compound & symmetry & functional & cell volume per atom [A^3/atom] & measured \\
\hline
Os-Hg-Zn compound OsHgZn2 & I4/mmm, No. 139 & PBEsol & 14.9 & - \\
rubidium strontium vanadium oxide RbSrVO4 & Cmcm, No. 63 & r2SCAN & 17.2 & - \\
lanthanum scandium oxide LaScO3 & Imma, No. 74 & r2SCAN & 13.3 & LaScO3 (Pnma): volume 13.31 Å³/atom (diffraction) \\
Mg2SiTe4 & Pnma, No. 62 & r2SCAN & 30.2 & - \\
Ba-Hg compound BaHg3 & P63/mmc, No. 194 & r2SCAN & 30.5 & - \\
Sc-Pt-Au compound Sc2PtAu & P4/mmm, No. 123 & r2SCAN & 18.5 & - \\
CsW3O9 & P6/mmm & r2SCAN+rVV10 & 13.9 & - \\
Bi2AgO2I3 & I4/mmm, No. 139 & r2SCAN+rVV10 & 25.6 & - \\
beryllium arsenide BeAs & I-4m2, No. 119 & r2SCAN & 16.3 & - \\
lithium titanium tungsten oxide Li2TiWO6 & R3, No. 146 & PBEsol & 10.0 & - \\
magnesium nickel fluoride MgNiF6 & R-3, No. 148 & r2SCAN & 11.0 & - \\
lithium titanium oxide Li3Ti2O5 & C2/m, No. 12 & PBEsol & 8.5 & - \\
FeOCl-type HfNCl & - & HSE06+D3 & 18.7 & - \\
lithium strontium fluoride LiSrF3 & Pm-3m, No. 221 & r2SCAN+rVV10 & 10.9 & - \\
quartz-type GaPO4 & - & r2SCAN & 12.8 & volume 12.74 Å³/atom (293 K, diffraction) \\
cesium aluminum selenide CsAlSe2 & C2/c, No. 15 & r2SCAN+rVV10 & 33.3 & - \\